Simulation summary

SCAN+rVV10 run on intermetallic YbPd₂Pt [#123], ε_biax = +1.6% in the (001) plane (remark: 4f levels left out) finished: computed VBM–CBM gap = 0.0 eV
PBEsol run on intermetallic CoNiCu [#156], 4 GPa finished: computed VBM–CBM gap = 0.0 eV
PBEsol run on NiMgAs (nickel magnesium arsenide) [#216], at the lattice parameters of NiZnAs finished: computed VBM–CBM gap = 0.0 eV
HSE06 run on La4PSbAs2 [Cmmm], -2.25% biaxial strain in the (001) plane finished: computed VBM–CBM gap = 0.0 eV
HSE06 run on LaMnNP [#129], ε_biax = -1.5% in the (001) plane finished: computed VBM–CBM gap = 0.0 eV
HSE06 run on PbGeSeO₆ [#149], at the lattice parameters of PbGeTeO₆ finished: computed VBM–CBM gap = 2.8 eV
PBEsol run on Cd₅ZnSe₅Te [#25] finished: computed VBM–CBM gap = 0.4 eV
r²SCAN run on Sr₆SnSiO₂ [#123], at the lattice parameters of Ca₆SnSiO₂ finished: computed VBM–CBM gap = 0.0 eV
r²SCANh run on beta-MgMoO4 [C2/m], +1.5% uniaxial strain along [100] finished: computed VBM–CBM gap = 5.1 eV [measured: MgMoO4 (C2/m): optical gap = 4.97 eV (the energy at which the edge's Urbach tails converge, from 100 to 500 K, by optical absorption, on a single crystal)]
HSE06 run on β-cristobalite silica [#122] finished: computed VBM–CBM gap = 7.6 eV [measured: SiO2 (amorphous): band gap = 8.9 eV (approximate)]
HSE06 run on intermetallic Ti₆W₅Ru [#71] finished: computed VBM–CBM gap = 0.0 eV
GW (G₀W₀@PBE) run on Ga₃Al₂As₅ (gallium aluminum arsenide) [#119], [100] axis strained uniaxially by +3% (remark: doubtful: the k-mesh, or the interpolation on it, may be too coarse) finished: computed VBM–CBM gap = 1.5 eV [measured: Al0.40Ga0.60As (alloy, F-43m): band gap = 1.92 eV (film, 296 K, band-edge photoluminescence peak energy, composition by AES)]
HSE06 run on L21 NbCo₂Al, 4 GPa finished: computed VBM–CBM gap = 0.0 eV
r²SCAN run on LaRuC₂ (lanthanum ruthenium carbide) [#63], [001], [100] shear strain component = +4.5% finished: computed VBM–CBM gap = 0.0 eV
HISS run on intermetallic Ta₂CrOs [#123] finished: computed VBM–CBM gap = 0.0 eV
HSEsol run on Pb₃Hg₃S₂Te₄ [#99] finished: computed VBM–CBM gap = 0.0 eV